| Formula | Space group | Case | Functional | Remark | Result | experimental value |
|---|---|---|---|---|---|---|
| hexagonal V4C2InSn | P-6m2 | - | r2SCAN meta-GGA | doubtful: the average over energy may be far from the value at the Fermi level itself, and can even change the other way | density of states within about 0.2 eV of the Fermi energy 0.728 states/eV per atom | - |
| orthorhombic Ba4AgAuO6 (barium silver gold oxide) | Cmcm | under 5 GPa | r2SCAN meta-GGA | - | V/N 17.3 Å³/atom | Ba4AgAuO6 (Cmcm) at ambient pressure: volume 18.22 Å³/atom (diffraction) |
| orthorhombic CsPbBr3 (cesium lead bromide) | Cmcm | uniaxially strained by -2% along [100] | HSE06 hybrid DFT | - | computed energy gap 3.73 eV | - |
| trigonal ordered In0.5Ga0.5P | P3m1 | -3% equibiaxial strain in (0001) | r2SCAN meta-GGA | - | V/N 21.9 Å³/atom | - |
| orthorhombic Ga5AsSe4 | Immm | - | MACE-MPA-0 (machine-learned potential) | - | Hill-averaged shear modulus G_H 30.27 GPa; Young's modulus (Voigt–Reuss–Hill average) 77.20 GPa; polycrystalline Poisson's ratio ν (Hill average) 0.275; polycrystalline longitudinal sound velocity 4.079 km s⁻¹; speed of sound (shear waves, polycrystal) 2.272 km s⁻¹; θ_D^el 273.3 K | - |
| BaMgSbH | P4/nmm | - | PBEsol+SOC | - | computed energy gap 0.73 eV | - |
| orthorhombic InCu2BSe4 | Fmm2 | - | DFT (PBEsol) | doubtful: it relaxed to a cell whose proportions differ from the given one's by over 8% | V/N 20.0 Å³/atom | - |
| In4GaB2Sb7 | Imm2 | - | MACE-MPA-0 (machine-learned potential) | - | θ_D^el 195.3 K | - |
| La2Y2PtCu3 | Pmm2 | Pmm2 order with 25% unlike pairs | MACE-MPA-0 (machine-learned potential) | - | V/N 23.7 Å³/atom | - |
| trigonal Pt4VS3Se7 | P3m1 | - | rev-vdW-DF2 | - | formation energy -0.44 eV per atom | - |
| Hf | Im-3m | - | DFT (PBEsol) | doubtful: the cell is unstable against strain in DFT | second-order elastic constant C11 83.58 GPa; second-order elastic constant C12 119.6 GPa; second-order elastic constant C44 52.06 GPa | - |
| tetragonal CFN | P4/nmm | - | r2SCAN+rVV10 | - | CBM effective mass 0.69 m_0 | - |
| Mg2TiO4 | Imma | at 12 GPa | HSE06 hybrid DFT | - | computed minimum direct band gap 5.242 eV | - |
| rhombohedral intermetallic Rb2K2ZnBi2 | R-3m | - | HSE06 hybrid DFT | - | V/N 48.0 Å³/atom | - |
| trigonal Cd5BeS4Te2 | P3m1 | - | r2SCAN meta-GGA | - | formation energy -0.69 eV per atom | - |
| monoclinic K2TaNbO6 (potassium tantalum niobium oxide) | Cm | uniaxially strained by -1% along [001] | HSE06 hybrid DFT | - | computed minimum direct band gap 3.781 eV | - |
| SO2 | Aea2 | - | r2SCAN+rVV10 | - | computed minimum direct band gap 3.570 eV | - |
| hexagonal intermetallic TaCu3 | P63/mmc | - | DFT (PBEsol) | - | formation energy 0.16 eV per atom | - |
| Hf2Fe2RhPdAl2 | P-4m2 | - | DFT (PBEsol) | - | net magnetic moment μ 0.04 Bohr magnetons per atom | - |
| Ti2WSn | Cmcm | - | r2SCAN meta-GGA | - | ρ 9.635 g/cm^3; nearest-neighbor distance averaged over all atoms 2.739 Å; cell length a 6.302 Å; cell parameter along the b axis 9.488 Å; cell parameter along the c axis 4.592 Å; mean distance d_avg of the 14 nearest atoms from the W site 2.980 Å | - |
| orthorhombic intermetallic Ag2Zn5Al | Pbam | +3% equibiaxial strain in (010) | r2SCAN meta-GGA | - | V/N 15.7 Å³/atom | - |
| orthorhombic intermetallic Zr3Co2Cu | Cmmm | - | SevenNet-l3i5 (machine-learned potential) | - | formation energy -0.24 eV per atom | - |
| tetragonal intermetallic CoPt4 | I4/mmm | +1.6% equibiaxial strain in (001) | DFT (PBEsol) | - | strain along the (001) plane normal -1.966 % | - |
| powellite (calcium molybdate) | - | applied [110]–[001] shear of +6.75% | PET-OMat-S (machine-learned potential) | - | E_strain 5.599 meV/atom; σ_shear 2.005 GPa | - |